First-principles data

DFT (PBEsol) run on VAlFe2 (space group F222) (remark: doubtful) finished: average volume per atom = 11.6 Å3/atom
MACE-MPA-0 (machine-learned potential) run on NbWMo2 (space group F-43m) finished: average volume per atom = 16.4 Å3/atom
PET-MAD-S 1.6 (machine-learned potential) run on cotunnite PbCl2 (space group Pnma) finished: average volume per atom = 27.4 Å3/atom; vs experimental value: volume 25.91 Å³/atom (diffraction)
DFT (r2SCAN) run on Zn4C4PN7 (space group P1) finished: average volume per atom = 14.2 Å3/atom
PET-MAD-S 1.6 (machine-learned potential) run on SrZnCdGa2 (space group C2) finished: average volume per atom = 21.6 Å3/atom
DFT (r2SCAN) run on VCr4Mo2 (space group C2/m) finished: average volume per atom = 12.8 Å3/atom
DFT (PBEsol) run on Mn4Rh8AlSi3 (space group Pm-3m) finished: average volume per atom = 13.0 Å3/atom
DFT (PBEsol) run on Ca4Pd3PtIn2 (space group P1) finished: average volume per atom = 22.3 Å3/atom
DFT (r2SCAN) run on Cs3Ag2Cl3I2 (space group I4/mmm) finished: average volume per atom = 41.6 Å3/atom
DFT (PBEsol) run on PdSe2 (space group Pa-3) finished: average volume per atom = 19.4 Å3/atom; vs experimental value: PdSe2 (Pbca): volume 21.20 Å³/atom (diffraction)
HSE06+D3 run on CaI2 (space group R-3m) finished: average volume per atom = 42.5 Å3/atom
DFT (PBEsol) run on La4CoBi2 (space group I4/mmm) finished: average volume per atom = 30.9 Å3/atom
hybrid DFT (HSE06) run on CO2 (space group C2) finished: average volume per atom = 9.1 Å3/atom; vs experimental value: CO2 (Pa-3): volume 14.82 Å³/atom (150 K, diffraction)
PET-OMat-S (machine-learned potential) run on Ag2Al2SeS3 (space group C2) finished: average volume per atom = 22.5 Å3/atom
DFT (r2SCAN) run on CaB2SnO6 (space group R-3) finished: average volume per atom = 11.0 Å3/atom; vs experimental value: volume 10.96 Å³/atom (diffraction)
r2SCAN+D3(BJ)-ATM run on Ti6N2O (space group P-31m) finished: average volume per atom = 12.1 Å3/atom
PET-OMAD-S (machine-learned potential) run on Pt3Ag5 (space group P4/mmm) finished: average volume per atom = 15.9 Å3/atom
DFT (PBEsol) run on Sr2Ag (space group C2/m) finished: average volume per atom = 37.6 Å3/atom
DFT (r2SCAN) run on YbPd5 (space group P6/mmm) finished: average volume per atom = 17.6 Å3/atom
HISS run on La2Ni3PtGe4 (space group P-4m2) finished: average volume per atom = 17.3 Å3/atom
DFT (r2SCAN) run on B8C4Se3S (space group C2) finished: average volume per atom = 9.6 Å3/atom
DFT (r2SCAN) run on CaZnAl (space group Imm2) finished: average volume per atom = 21.6 Å3/atom
MACE-MPA-0+D3(BJ) (machine-learned potential) run on CdHg2SeO6 (space group P-1) finished: average volume per atom = 16.0 Å3/atom; vs experimental value: volume 15.30 Å³/atom (diffraction)
r2SCAN+SOC run on Ti2NbZn (space group I4/mmm) finished: average volume per atom = 16.4 Å3/atom